compound, symmetry, system, measured, theory, remark, result
Mg₂In₂O₅, #160, [0001] axis strained uniaxially by +1.5%, -, PBEsol+D3(BJ), -, strain energy 1.457 meV/atom; axial stress under uniaxial loading (tensile positive) 2.346 GPa
Cu₂CdSnSe₃Te, #8, -, -, PBEsol, -, wavenumber of the lowest-lying optical phonon at the Brillouin zone centre (negative if imaginary) 44.33 1/cm
Al5P2AsBi2, I-4m2, -, -, LDA, -, average volume per atom 24.3 Å3/atom
Au₂Pb₂BiSb, #115, -, -, PBEsol, -, highest phonon frequency at q = 0 for the cell used in the calculation 116.5 1/cm; mixing enthalpy with respect to F-43m AuPbSb and F-43m AuPbBi 0.571 meV/atom
NaSnAs, #156, -, "NaSnAs (P63mc): smallest direct gap 0.76 eV (powder, diffuse reflectance)", r²SCAN, -, calculated minimum direct band gap 1.031 eV
Zr3C, Immm, -, -, LDA, -, electronic density of states near the Fermi level (within about 0.2 eV) 0.876 states/eV per atom; average electron speed at the Fermi level 2.785 10⁵ m/s
trigonal Ti₂C, #166, -, -, MS0, -, calculated bandgap energy 0.00 eV
LuPO₄, #125, -, LuPO4 (I41/amd): volume 11.45 Å³/atom (diffraction), HSE06, -, average volume per atom 10.5 Å3/atom
RuCu₂, #164, -, -, HISS, -, electronic density of states near the Fermi level (within about 0.2 eV) 0.439 states/eV per atom; average electron speed at the Fermi level 7.008 10⁵ m/s
HfTi5N6, P-6m2, -, -, PBEsol, -, bulk modulus B 289 GPa
YRu₂P₂, #139, -, -, r²SCAN, -, average volume per atom 15.6 Å3/atom
AlN, #160, [0001] axis strained uniaxially by -1.6%, unstrained AlN (P63mc): volume 10.43 Å³/atom (diffraction), PBEsol+D3(BJ), -, average volume per atom 10.2 Å3/atom
Sb₂AsS₂, #12, under an applied pressure of 2 GPa, -, optB88-vdW, -, electronic density of states near the Fermi level (within about 0.2 eV) 0.016 states/eV per atom
TiTa₂Al₂, #127, -, -, r²SCAN, -, formation energy -0.25 eV atom⁻¹
MgSe₂, #166, (0001) in-plane biaxial strain of +2.4%, -, PET-OMat-S (machine-learned potential), without LO-TO splitting, highest optical phonon frequency at Γ 265 1/cm
PtAg₃, #221, [111] axis strained uniaxially by +1%, -, MS-PBEl, -, average volume per atom 16.5 Å3/atom
Sr₂PdGa₃, #187, -, -, PBEsol, -, C33 47.76 GPa; C44 24.96 GPa; Poisson's ratio from the Hill-averaged bulk and shear moduli 0.284; longitudinal wave speed c_L in a polycrystal 3.865 km s⁻¹; polycrystalline shear wave velocity 2.122 km s⁻¹; Debye temperature from elastic constants 242.7 K
rock-salt TlCl, #225, -, "TlCl (CsCl structure, Pm-3m): hole mass 0.98 m_e (along perpendicular, polaron mass, X point)", GLLB-SC, -, hole effective mass m_h* harmonically averaged over directions 0.473 m_e
CdAlGaSe₃Te, #1, "(100) in-plane biaxial strain of +3%, no out-of-plane cell relaxation", -, PET-MAD-S 1.6+D3(BJ) (machine-learned potential), -, strain energy 13.53 meV/atom; average in-plane stress (tensile positive) 2.462 GPa
LaPd₂Al, #166, -, -, optB88-vdW, -, formation energy -0.90 eV atom⁻¹
Ba2SrPbTe2S2, P2/m, -, -, r²SCAN, -, average electronic part of the relative permittivity 6.336; directionally averaged long-wavelength refractive index 2.517
Zr₂VC₃, #164, -, -, WC, -, formation energy -0.72 eV atom⁻¹
Ba2HFI2, P-4m2, +1.6% uniaxial strain along [110], -, DD-r²SCANH, -, calculated minimum direct band gap 5.651 eV
B2 CoSi, -, -, -, PBEsol, -, average volume per atom 10.4 Å3/atom